{"compound": "CaPd4P2 (calcium palladium phosphide)", "space_group": "P42/mnm", "system": "(001) surface, film 9.2 angstroms in thickness", "method": "r2SCAN-L", "density of electronic states g(E) within roughly 0.2 eV on either side of the Fermi level [states/eV per atom]": 0.591}
{"compound": "Ag3Al5 intermetallic", "space_group": "P2/m", "system": "neutral Al vacancy (next to 3 Ag and 9 Al), supercell size: 32 atoms", "method": "r2SCAN+SOC", "density of electronic states g(E) within roughly 0.4 eV on either side of the Fermi level [states/eV per atom]": 0.310}
{"compound": "Ag4Cu3 intermetallic", "space_group": "R-3m", "system": "neutral Cu vacancy (next to 12 Cu), supercell size: 28 atoms", "method": "LDA", "density of electronic states g(E) within roughly 0.4 eV on either side of the Fermi level [states/eV per atom]": 0.287}
{"compound": "BaNi2Ga2 intermetallic", "space_group": "Cmcm", "method": "BEEF-vdW", "density of electronic states g(E) within roughly 0.4 eV on either side of the Fermi level [states/eV per atom]": 0.641}
{"compound": "Nb2Mo2CN3", "space_group": "P2/m", "system": "(110) surface, film 10.2 angstroms in thickness", "method": "r2SCAN", "surface energy [J m-2]": 2.47}
{"compound": "ordered W0.5Mo0.5", "space_group": "Amm2", "method": "PET-OMat-S (machine-learned potential)", "formation energy from the elements [eV atom⁻¹]": -0.01}
{"compound": "Cu2ZnGeTe4", "space_group": "I-42m", "system": "Hg-on-Cu substitution, 1 out of 8", "method": "LDA", "calculated E_gap (HOMO-LUMO) [eV]": 0.000, "calculated width of the largest electronic gap close to EF [eV]": 0.389}
{"compound": "GeSi2C2Sn", "space_group": "P63mc", "method": "HISS", "density of electronic states g(E) within roughly 0.4 eV on either side of the Fermi level [states/eV per atom]": 0.063}
{"compound": "Li2InAlSe4", "space_group": "I-42m", "system": "neutral Li vacancy, 40-atom cell, from the pure elements", "method": "PET-OMat-S (machine-learned potential)", "E_form [eV]": 2.71}
{"compound": "NbTeBr3", "space_group": "P2/c", "system": "neutral Nb vacancy, supercell size: 40 atoms", "method": "HSE06+SOC", "calculated width of the largest electronic gap close to EF [eV]": 0.950, "calculated E_gap (HOMO-LUMO) [eV]": 0.950, "total spin magnetic moment of the cell [μ_B]": 0.992, "maximum atom-resolved spin moment [μ_B]": 0.411, "largest orbital moment magnitude on any atom [μ_B]": 0.003}
{"compound": "HfPt2Si2 (hafnium platinum silicide)", "space_group": "I4/mmm", "system": "(100) surface, film 7.9 angstroms in thickness", "method": "vdW-DF-C09", "remark": "doubtful: it includes the strain energy of another functional's geometry", "surface energy [J m-2]": 1.86}
{"compound": "Nb2IrAl3 intermetallic", "system": "thin (10-10)-oriented layer, thickness ≈ 9 Å, indices referred to the ordered cell, Cu substituted for the outermost Al", "method": "HSE06", "calculated band gap [eV]": 0.00}
{"compound": "SnS", "space_group": "I4/m", "system": "(100) surface, 5.5 Å film", "expt.": "bulk SnS (orthorhombic puckered-layer (Pmcn), Pnma): smallest direct gap = 1.28 eV (300 K, polarized reflection/transmission)", "method": "HSE06", "calculated lowest direct band-gap energy E_dir [eV]": 2.100}
{"compound": "YTiNbIr2", "space_group": "I-4m2", "method": "HSE06", "calculated band gap [eV]": 0.00}
{"compound": "BaHgAsF", "space_group": "P4/nmm", "system": "(100) surface, film 4.4 angstroms in thickness", "method": "HSE06", "remark": "doubtful: it includes the strain energy of another functional's geometry", "surface energy [J m-2]": 0.46}
{"compound": "In2Ga2PAs3", "space_group": "Pm", "system": "neutral P-on-In antisite (site 2 of 4), 32-atom cell, from the pure elements", "method": "LDA", "remark": "doubtful: it includes the strain energy of another functional's geometry", "E_form [eV]": 1.87}
{"compound": "Ti2NbVO8 (titanium niobium vanadium oxide)", "space_group": "Imm2", "system": "(100) surface, film 9.8 angstroms in thickness", "method": "HSE06", "remark": "doubtful: it includes the strain energy of another functional's geometry", "surface energy [J m-2]": 1.11}
{"compound": "CsH4AlO2F4", "space_group": "C2/c", "system": "neutral H vacancy (site 2 of 2), supercell size: 24 atoms", "method": "r2SCAN", "remark": "doubtful: differences from other cells or methods may come from unequal k-meshes, smearings or other settings", "maximum atom-resolved spin moment [μ_B]": 0.417}
{"compound": "MnGa2O4 (manganese gallium oxide)", "space_group": "C2/m", "system": "(010) surface, film 7.5 angstroms in thickness", "method": "r2SCAN", "remark": "not the ground state", "surface energy [J m-2]": 1.34}
{"compound": "ZrPtS3Se", "space_group": "P3m1", "method": "HSE06+D3(BJ)", "calculated width of the largest electronic gap close to EF [eV]": 0.875, "calculated E_gap (HOMO-LUMO) [eV]": 0.875}
{"compound": "Au3In2Sb (gold indium antimonide)", "space_group": "C2/m", "system": "neutral H interstitial, supercell size: 36 atoms", "method": "rev-vdW-DF2", "remark": "doubtful", "density of electronic states g(E) within roughly 0.4 eV on either side of the Fermi level [states/eV per atom]": 0.375}
{"compound": "Ag19AuSn8 intermetallic", "space_group": "P1", "method": "PBEsol", "density of electronic states g(E) within roughly 0.4 eV on either side of the Fermi level [states/eV per atom]": 0.305}
{"compound": "NbWMo6 intermetallic", "space_group": "P4/mmm", "system": "neutral Nb vacancy, supercell size: 32 atoms", "method": "r2SCAN", "density of electronic states g(E) within roughly 0.4 eV on either side of the Fermi level [states/eV per atom]": 0.575}
{"compound": "CoPdSb2 (cobalt palladium antimonide)", "space_group": "P-3m1", "system": "neutral O interstitial, supercell size: 36 atoms", "method": "HSE06", "density of electronic states g(E) within roughly 0.4 eV on either side of the Fermi level [states/eV per atom]": 0.395}